Computed values

Task: estimate the HSEsol+SOC result for V₄TiC₄ [I4/m].
Answer: calculated band gap 0.00 eV

Q: What does PBE0-1/3 give for Fr₂K₂OI₂ [I4/mmm]?
A: The calculated band gap is 3.66 eV.

Task: estimate the GW (G₀W₀@r2SCAN) result for LiAuS [Cmcm].
Answer: calculated band gap 2.40 eV

Task: estimate the DFT-HSE06 result for Cu₂TiSTe₂ [C2/m] (at the lattice parameters of Cu₂ZrSTe₂).
Answer: calculated band gap 0.68 eV

Q: What does DD-PBE0 give for InGaB₂N₄ [I4̄2m] (+1.6% uniaxial deformation along [001])?
A: The calculated band gap is 3.07 eV.

Q: What does DFT (LDA) give for Ba₂NiN₂ [Fmmm]?
A: The calculated band gap is 0.00 eV.

Q: What does SG4 give for In₅GaP₄Sb₂ [C222] (+1% uniaxial deformation along [010])?
A: The calculated band gap is 0.00 eV.

Q: What does RS-DDH give for ScNbO₄ [C2/c] (at the lattice parameters of LuNbO₄)?
A: The calculated band gap is 5.24 eV.
As measured, unstrained ScNbO4 (monoclinic wolframite-type, P2/c) has a band gap of 4.8 eV (powder, UV-vis diffuse reflectance).

Q: What does B1WC give for Zn₄Se₃Te [R3m]?
A: The calculated band gap is 1.40 eV.

Task: estimate the DFT-PBEsol result for TiAg2 [Cmmm] (on the lattice of TiRu2).
Answer: calculated band gap 0.00 eV

Q: What does DD-RSH-CAM+SOC give for zircon-type LuVO₄ [I4₁/amd]?
A: The calculated band gap is 6.08 eV.
In experiments on it, the band gap is 3.87 eV (luminescence excitation spectra).

Q: What does DFT-HSE06 give for wurtzite InN [P63mc] (+3% uniaxial strain along [1-100])?
A: The calculated band gap is 0.59 eV.
Experiment gives unstrained InN (P63mc) a band gap of 0.69 eV.

Q: What does HISS give for MgCu₂GeTe₄ [I4̄2m]?
A: The calculated band gap is 1.33 eV.

Q: What does DD-PBE0 give for Ca₂C₃ [Pnnm]?
A: The calculated band gap is 2.57 eV.

Task: estimate the CAM-B3LYP result for ZnS [P6₃mc] (uniaxially strained by +1% along [11̄00], zero transverse strain).
Answer: calculated band gap 5.93 eV
Measurements on unstrained ZnS (phase not stated) find a band gap of 3.66 eV (direct, bulk).

Q: What does optPBE-vdW give for Ti3TaIn2 [P-3m1]?
A: The calculated band gap is 0.00 eV.

Task: estimate the DFT (LDA) result for MgAt₂ [P4₂/nmc].
Answer: calculated band gap 1.71 eV

Q: What does PBE0 give for Pb₂CdSnTe₄ [R3̄m]?
A: The calculated band gap is 1.04 eV.

Q: What does vdW-DF-cx give for W₂TiMoS₈ [P3m1]?
A: The calculated band gap is 0.00 eV.

Q: What does DFT-r2SCAN give for Ag₂GaBSSe₃ [P1] (biaxially strained by -1% in the (001) plane)?
A: The calculated band gap is 1.56 eV.

Task: estimate the PBEsol+DMFT result for Hf₅Mo [Cmmm] (at the lattice parameters of Ta₅Mo).
Answer: calculated band gap 0.00 eV

Q: What does DFT (LDA) give for PdAu₃ [I4/mmm]?
A: The calculated band gap is 0.00 eV.

Q: What does DFT-r2SCAN give for ScMnAsO [P4/nmm] (+1% biaxial strain in the (001) plane, other dimensions held)?
A: The calculated band gap is 0.00 eV.

Q: What does DFT-HSE06 give for Mg₄SSe₃ [Pm3̄m] (pressurized to 9 GPa)?
A: The calculated band gap is 3.01 eV.

Task: estimate the HSEsol result for Be2Cd3STe4 [Imm2] (at 8 GPa).
Answer: calculated band gap 1.93 eV

Q: What does DFT-PBEsol give for K₂NaIrH₆ [Fm3̄m]?
A: The calculated band gap is 2.43 eV.

Task: estimate the DFT-HSE06 result for Al₃GaSi₂O₁₀ [Pnn2].
Answer: calculated band gap 6.41 eV

Q: What does DFT-r2SCAN give for GaAl3P2As2 [Cmm2]?
A: The calculated band gap is 1.61 eV.

Task: estimate the DFT-PBEsol result for BaCuAlSi₂ [I4̄m2] (uniaxially strained by +1.6% along [001], zero transverse strain).
Answer: calculated band gap 0.00 eV

Q: What does DFT-HSE06 give for Mn2BiS [C2/m]?
A: The calculated band gap is 0.00 eV.

Q: What does DFT-HSE06 give for K₅CuO₄ [C2/m]?
A: The calculated band gap is 2.51 eV.

Q: What does DFT-HSE06 give for MgNaAgSnS₄ [I4̄] (uniaxially strained by +2.4% along [001], zero transverse strain)?
A: The calculated band gap is 2.55 eV.